DFT results

Crystal  Space group  Case  measured  Functional  Remark  Result
SrLaVO4  Cmmm  -  -  HISS  doubtful: the cells may be in different spin or electronic states, so their differences needn't come from the stated change  calculated band gap 3.01 eV
FeAl2B2  P4/mbm  -  -  RPA@PBEsol  doubtful: it includes the strain energy of another functional's geometry  formation energy -0.17 eV/atom
Rb2CuAuCl2Br4  I4/mmm  at 0.5 GPa  -  GW (G0W0@HSE06)  -  calculated band gap 1.19 eV
hexagonal tungsten carbide  P-6m2  +1.5% biaxial strain in the (11-20) plane  unstrained WC (P-6m2): band gap = 0 eV (a metal, no gap)  GGA-PBEsol  -  calculated band gap 0.00 eV
FeRh4Si2  R-3m  -  -  OFR2  -  density of states within about 0.2 eV of the Fermi level 0.282 states/eV per atom; spin polarisation near the Fermi level 26.98 %; largest spin moment on one atom 3.067 μB
N  P63/mmc  +1% biaxial strain in the (0001) plane  N2 (Pa-3): optical gap = 8.5 eV (film, 6 K, VUV absorption)  PBEsol+D3  -  calculated smallest direct gap 7.101 eV
Cd2Ge3  C2/m  -  -  HSE  -  calculated band gap 0.00 eV
PtNi  R-3m  spins alternating (10-11) planes  PtNi (disordered, Fm-3m): saturation moment per atom = 0.25 μB (disordered, vibrating sample magnetometer)  BEEF-vdW  -  net magnetic moment 0.00 μB/atom
Fe2Si (diiron silicide)  P-3m1  -1% biaxial strain in the (0001) plane  -  GGA-PBEsol  -  volume 10.3 Å³/atom
Pb5Ge6C  Pm  -  -  GGA-PBEsol  -  formation energy 0.34 eV/atom
RhSn2  I4/mcm  +2% biaxial strain in the (001) plane  unstrained RhSn2 (C16, I4/mcm): band gap = 0 eV (a metal, no gap)  HSE  -  calculated band gap 0.00 eV
D019 Fe3Ga  -  -  Fe3Ga (Fm-3m): ordered moment = 1.7 μB (for Fe)  MS-PBEl  -  density of states within about 0.2 eV of the Fermi level 0.540 states/eV per atom; spin polarisation near the Fermi level -45.22 %; largest spin moment on one atom 2.307 μB
Ca2FeTaO6  P4/mmm  -  -  MACE-MPA-0 (machine-learned potential)  -  elastic constant C11 327.8 GPa; elastic constant C12 97.19 GPa; elastic constant C13 89.10 GPa; elastic constant C33 270.8 GPa; elastic constant C44 -59.48 GPa
SbO2 (antimony tetroxide)  I41/amd  -  SbO2 (Pna21): volume = 12.81 Å³/atom (diffraction)  r²SCAN  -  volume 15.3 Å³/atom
TiS2O6  P-3m1  on the lattice of ZrS2O6  -  PBEsol+DMFT  -  largest lasting moment of a d shell in the paramagnet 0.032 μB; largest instantaneous moment of a d shell 1.181 μB
Co2Pd2Ni3  Imm2  -  -  r²SCAN  -  net magnetic moment 0.98 μB/atom
Pb2Cd2SSe3  Cm  at 3 GPa  -  HSE  -  calculated band gap 0.99 eV
Ca2Rh  I4/mmm  -  -  optB88-vdW  -  formation energy -0.43 eV/atom
Pd3Pt3Ge8  Pm  Pm order with 75% unlike pairs  -  PET-OMat-S (machine-learned potential)  without LO-TO splitting  highest zone-center phonon frequency 221 cm-1
KRhSe2  R-3m  -  -  PBE0  -  calculated smallest direct gap 2.647 eV
CuGaCl3Br  P1  -  -  GGA-PBEsol  -  volume 26.1 Å³/atom
Pd7Ge  Fm-3m  -  -  GGA-PBEsol  -  density of states within about 0.2 eV of the Fermi level 1.280 states/eV per atom; shear modulus (Hill average) 49.09 GPa; Young's modulus (Hill average) 136.1 GPa; elastic constant C11 236.6 GPa; elastic constant C12 180.4 GPa; elastic constant C44 71.32 GPa
FeNb2Ga2  P4/mbm  -  -  PBEsol+DMFT  -  calculated band gap 0.00 eV
TiNbMn2  P4/mmm  -  -  SevenNet-0 (machine-learned potential)  -  shear modulus (Hill average) 43.99 GPa; Young's modulus (Hill average) 123.7 GPa; elastic constant C11 367.7 GPa; elastic constant C12 144.7 GPa; elastic constant C13 150.1 GPa; elastic constant C33 334.6 GPa